IGZO [R3m, No. 160] was studied in PBEsol, where its CBM effective mass equals 0.19 m₀. Experiment gives InGaZnO4 (amorphous) an electron mass of 0.34 m_e.
GaIn3P3As [Pmm2, No. 25] (-2.4% (001) biaxial strain) was studied in PBEsol, where its cell parameter a equals 4.006 Å, its unit-cell edge length b equals 8.042 Å, its c lattice constant equals 5.956 Å, its D_calc equals 5.037 g/cm^3, its mean NN distance equals 2.454 Å and its shortest center-to-vertex distance in the In coordination polyhedron equals 2.522 Å.
Within rev-vdW-DF2, Bi4SeTe5 [Cm, No. 8] is found to have an average distance from the Bi site to its 5 nearest neighbors of 3.108 Å.
Within r2SCAN0, AlScB2N4 [Pm, No. 6] (-3% [001] uniaxial strain, lateral dimensions fixed) is found to have a theoretical electronic band gap of 4.36 eV.
Within PBE, InGaAs2 [P3m1] (-1.5% biaxial strain in the (11-20) plane) is found to have a volume of 26.2 Å^3/atom.
half-Heusler SnPtTi (-3% (001) biaxial strain) was studied in PBEsol (remark: without LO-TO splitting), where its highest phonon wavenumber at q = 0 (without LO–TO splitting) equals 241 cm^-1.
Within r²SCAN, hcp cobalt [P63/mmc, No. 194] (-4.5% (0001) biaxial strain, out-of-plane dimension fixed) is found to have a theoretical electronic band gap of 0.00 eV. In the lab, unstrained Co (P63/mmc) shows a band gap of 0 eV (a metal, no gap).
Sn2VS3Se3 [P3m1, No. 156] (uniaxial strain ∥ [1-100]: -2.4%) was studied in LDA, where its electronic DOS in a window of about ±0.2 eV centered on the Fermi energy equals 0.252 states/eV per atom, its spin polarisation of the electronic states near the Fermi level equals 63.67 % and its largest local spin magnetic moment μ_spin equals 1.089 μB.
Nb3Hf2N5 [P-6m2, No. 187] was studied in PBEsol, where its electronic DOS in a window of about ±0.2 eV centered on the Fermi energy equals 0.348 states/eV per atom.
TaRbCs2Se8 [I-42m, No. 121] was studied in MACE-MPA-0 (machine-learned potential) (remark: doubtful: it relaxed to a cell whose proportions differ from the given one's by over 8%), where its formation energy equals -0.74 eV/atom.
Within PBE, sodium thallide [P4/mmm, No. 123] (P4/mmm atomic arrangement) is found to have a theoretical electronic band gap of 0.00 eV.
Within r²SCAN, GeSi5N8 [Pm] is found to have a theoretical electronic band gap of 4.67 eV.
RuHfSi [P-62m, No. 189] was studied in PBEsol, where its formation energy equals -0.97 eV/atom.
2H-copper gallium oxide [P63/mmc, No. 194] was studied in PBE, where its isotropic shear modulus μ (Hill approximation) equals 57.85 GPa, its polycrystalline Young's modulus (Hill) equals 153.6 GPa, its second-order elastic constant C11 equals 219.8 GPa, its second-order elastic constant C12 equals 79.00 GPa and its second-order elastic constant C13 equals 91.47 GPa.
Within PBEsol, TaScBa2O6 [P4/mmm, No. 123] is found to have a theoretical direct band gap of 1.271 eV. Experiment gives TaScBa2O6 (Fm-3m) a band gap of 4.66 eV (powder, diffuse reflectance).
Mo7WN8 [Cm, No. 8] (+3% (010) biaxial strain) was studied in PBE, where its volume equals 10.6 Å^3/atom.
CdSrBaAs2 [P3m1, No. 156] (constrained to the BaSrZnAs2 lattice) was studied in HSE06+D3(BJ), where its theoretical direct band gap equals 0.662 eV.
TiVO3 [Pm-3m, No. 221] (under an applied pressure of 4 GPa) was studied in LDA, where its volume equals 10.4 Å^3/atom.
Within TPSS, Al4Se3S [P3m1, No. 156] is found to have an orientationally averaged effective hole mass (harmonic average) of 0.489 m₀.
Ni2Co3Si10 [C2/m, No. 12] was studied in GFN1-xTB (tight binding), where its bulk modulus B_0 equals 134 GPa.
Within rev-vdW-DF2, AlBN2 [P-6m2] is found to have a volume of 11.2 Å^3/atom.
Within PBEsol, Ga2Pt [Fm-3m, No. 225] (constrained to the PtSn2 lattice) is found to have a bulk modulus B_0 of 18 GPa.
Within r²SCAN, ilmenite-type manganese metagermanate (-3.6% [0001] uniaxial strain, lateral dimensions fixed) is found to have a total magnetic moment per atom of 0.00 μ_B/atom.
AuInSb2 [P-4m2, No. 115] was studied in r²SCAN, where its formation energy equals 0.01 eV/atom.